First-principles data

Cu1 Mo1 Pt14 (P4/mmm)
functional: r²SCAN
density of states at the Fermi level with spin-orbit coupling: 1.10 per eV per atom

BaCuScTe2Se (Cmcm)
functional: r2SCAN+rVV10
Pugh's ductility index (B/G): 1.64
longitudinal sound velocity: 3.94 km/s
speed of sound (transverse waves): 2.28 km/s
average acoustic velocity: 2.53 km/s
Debye temperature θ<sub>D</sub>: 251 K
minimum lattice thermal conductivity: 0.53 W m⁻¹ K⁻¹

Ca3 Cl10 Tl4 (I4/mmm)
functional: r2SCAN+rVV10
atomic volume: 30.2 A^3/atom

Br6 In1 K2 Pu1 (P2<sub>1</sub>/c)
functional: r2SCAN+rVV10 shifted to the HSE06 gap
refractive index (589 nm, 5° from c): 1.88
refractive index at 589 nm for light polarized almost perpendicular to the bc plane: 1.89
index of refraction for b-polarized light (589 nm): 1.90

Ge2 In3 Pt1 Y3 (P-62m)
functional: r²SCAN
ΔE<sub>f</sub>: -0.85 eV per atom

Ba6 Bi2 I3 Sb1 (C2/m)
functional: r2SCAN+rVV10
Ba 5p electron count per atom (filled states): 6.0
occupied Ba 5p band center relative to the valence band maximum: -13.39 eV
Bi 6s electron count per atom (filled states): 1.8
occupied Bi 6s band center relative to the valence band maximum: -8.94 eV
Bi 6p electron count per atom (filled states): 5.0
occupied Bi 6p band center relative to the valence band maximum: -0.41 eV

Cs2 Ir1 K3 O6 (C2/m)
functional: r2SCAN shifted to the HSE06 gap
refractive index in the long-wavelength limit: 2.43
optical dielectric constant: 5.90
589 nm refractive index: 2.14
Δn (long-wavelength limit): 0.469
birefringence (λ = 589 nm): 0.824
threshold energy for direct absorption of 1 per micrometer: 1.34 eV

Al1 Fe1 Pt6 (P4/mmm)
functional: r²SCAN
modulus of elasticity in shear: 95.0 GPa
Young's modulus E: 253 GPa
Poisson ratio (ν): 0.33
density: 17.7 g/cc
bulk modulus (K): 249 GPa
universal elastic anisotropy index: 0.31

Cs2IBr (R-3m)
functional: r2SCAN+rVV10
calculated lowest direct bandgap including spin-orbit interaction: 4.13 eV

Ca3 I8 Mn1 (R-3m)
functional: r2SCAN+U+rVV10
E(VB) − E(VB−1) in the spin channel of the valence-band maximum: 0.08 eV

Co3 Pt1 Sc4 (R-3m)
functional: r²SCAN
Sc 3d electron count per atom (filled states): 1.9
occupied Sc 3d band centre relative to E<sub>F</sub>: -1.97 eV
Co 3d electron count per atom (filled states): 7.9
occupied Co 3d band centre relative to E<sub>F</sub>: -1.78 eV
Pt 5d electron count per atom (filled states): 8.9
occupied Pt 5d band centre relative to E<sub>F</sub>: -3.98 eV

C<sub>2</sub>H<sub>10</sub>CdCl<sub>4</sub>N<sub>2</sub> (P2<sub>1</sub>/c)
functional: r2SCAN+rVV10
d<sub>NN</sub>(N–H): 1.03 Å
d<sub>NN</sub>(H–C): 1.09 Å
d<sub>NN</sub>(H–Cl): 2.16 Å
d<sub>NN</sub>(Cd–Cl): 2.58 Å

Ir9 Nb2 V1 (P4/mmm)
functional: r²SCAN
DOS(E<sub>F</sub>): 0.34 per eV per atom

B1 Ca1 Pt2 (P6<sub>2</sub>22)
functional: r²SCAN
λ at the reflectance dip: 390 nm
minimum reflectance of the dip: 40 %

Bi1 In6 Zn1 (C2/m)
functional: r²SCAN
ΔE<sub>f</sub>: 0.06 eV per atom

Ag1 Hf1 Sc4 (P4/mmm)
functional: r²SCAN
plasma frequency ω<sub>p</sub>: 2.58 eV
rms Fermi velocity ⟨v_F²⟩^(1/2): 2.18 ×10⁵ m/s
product of resistivity and mean free path: 19.0 ×10⁻¹⁶ Ω m²
ω<sub>p</sub>,min: 1.10 eV
maximum plasma frequency: 3.06 eV
ρ<sub>0λ</sub> along the best axis: 14.0 ×10⁻¹⁶ Ω m²

Mn4 Si2 Y1 (Cmmm)
functional: r²SCAN
mean Y Bader volume: 14.9 Å³
mean Mn Bader volume: 13.7 Å³
mean Si Bader volume: 19.6 Å³

Au7 Sn1 (C2/m)
functional: r²SCAN
CIELAB lightness L*: 87
redness (a*): 1
yellowness (b*): 12
C* (CIELAB color): 12

As1 O1 Ti1 Y1 (P4/nmm)
functional: r²SCAN
modulus of elasticity in shear: 47.1 GPa
Young's modulus E: 121 GPa
Poisson ratio (ν): 0.29
density: 5.42 g/cc
bulk modulus (K): 92.9 GPa
universal elastic anisotropy index: 0.28

Ba1 Bi1 F1 O2 (P2<sub>1</sub>/m)
functional: r²SCAN
ΔE(VB1–VB2): 0.64 eV

Cl2 I1 Y1 (C2/m)
functional: r2SCAN+rVV10
in-plane effective electron mass m*<sub>e</sub>,∥: 0.98 m_0
electron DOS effective mass: 1.1 m_0
conduction band effective density of states N<sub>c</sub> at 300 K: 2.8e+19 per cm³
E<sub>CB2</sub> − E<sub>CB1</sub>: 0.34 eV
effective mass (holes): 7.4 m_0
hole mass m<sub>h</sub> along the layers: 19 m_0

Br1 Hg2 Sb1 (Pmma)
functional: r2SCAN+rVV10
mean Hg Bader volume: 29.7 Å³
mean Sb Bader volume: 33.4 Å³
mean Br Bader volume: 35.6 Å³

Bi2 Mg1 O6 Zr1 (R3)
functional: r²SCAN
elastic stiffness C11: 175 GPa
elastic stiffness C12: 92.0 GPa
elastic stiffness C13: 32.5 GPa
elastic stiffness C33: 128 GPa
elastic stiffness C44: 33.4 GPa
elastic stiffness C14: 24.2 GPa

Dy5 Sb3 (P6<sub>3</sub>/mcm)
functional: r2SCAN+rVV10
PDOS(E<sub>F</sub>) of dysprosium 5d orbitals per eV per atom of Dy: 0.96
PDOS(E<sub>F</sub>) of antimony 5s orbitals per eV per atom of Sb: 0.006
PDOS(E<sub>F</sub>) of antimony 5p orbitals per eV per atom of Sb: 0.083

Cu1 Rb1 Se2 Zn1 (Cmme)
functional: r2SCAN+rVV10
ΔE(VB1–VB2): 0.24 eV

Fe3NiN (Pm-3m)
functional: r²SCAN
magnetisation μ<sub>0M</sub>: 1.94 T
spin polarization at E<sub>F</sub>: -72 %
measured: saturation moment per atom 1.43 μB (powder)

Br9 Cs3 Fe2 (P6<sub>3</sub>/mmc)
functional: r2SCAN+U+rVV10
modulus of elasticity in shear: 8.9 GPa
Young's modulus E: 22.5 GPa
Poisson ratio (ν): 0.26
density: 4.47 g/cc
bulk modulus (K): 15.9 GPa
universal elastic anisotropy index: 0.25

Au1 Bi2 (Fm-3m)
functional: r2SCAN+rVV10
remark: metallic, and in good metals electrons carry most of the heat
Pugh's ductility index (B/G): 13.1
longitudinal sound velocity: 2.64 km/s
speed of sound (transverse waves): 0.69 km/s
average acoustic velocity: 0.79 km/s
Debye temperature θ<sub>D</sub>: 77 K
minimum lattice thermal conductivity: 0.24 W m⁻¹ K⁻¹

Co2 Si1 Zn1 (Fm-3m)
functional: r²SCAN
mean Co Bader volume: 11.1 Å³
mean Zn Bader volume: 9.6 Å³
mean Si Bader volume: 11.4 Å³

Co2 O3 (R-3c)
functional: r2SCAN+U
ΔE<sub>f</sub>: -1.18 eV per atom

Cu2 Sc1 Zn1 (P6<sub>3</sub>/mmc)
functional: r²SCAN
σ<sub>abs</sub>/V for a small spherical nanoparticle in water at λ = 400–700 nm: 20 μm²/μm³
σ<sub>abs</sub>/V for a small spherical nanoparticle in water at λ = 700–1350 nm: 7.4 μm²/μm³

La2ScZrPt2 (Ibam)
functional: r²SCAN
σ<sub>abs</sub>/V for a small spherical nanoparticle in water at λ = 400–700 nm: 20 μm²/μm³
σ<sub>abs</sub>/V for a small spherical nanoparticle in water at λ = 700–1350 nm: 6.4 μm²/μm³